wurtzite-derived beta-CuGaO₂
functional: revPBE
calculated bandgap: 0.21 eV
measured: band gap 1.47 eV (powder, diffuse reflectance absorption edge)